Simulation summary

In experiments on V3S4 (C2/m), the volume is 15.62 Å³/atom (diffraction).
Q: What does DFT-r2SCAN give for V3S4 (trivanadium tetrasulfide) in C2/m?
A: The volume is 15.6 Å³ per atom.

Task: estimate the DFT-PBEsol result for the (100) surface of Ca2Pd2Ga in C2/c (4.8 Å film).
Answer: surface energy 0.97 J/m²

Task: estimate the DFT-HSE06 result for CdHg3S2Te2 in Amm2.
Answer: theoretical band gap 0.27 eV

Q: What does r²SCAN+rVV10 give for a (100)-oriented surface of TiCoNiZn in I-4m2 (d_slab = 7.7 Å)?
A: The work function is 4.49 eV.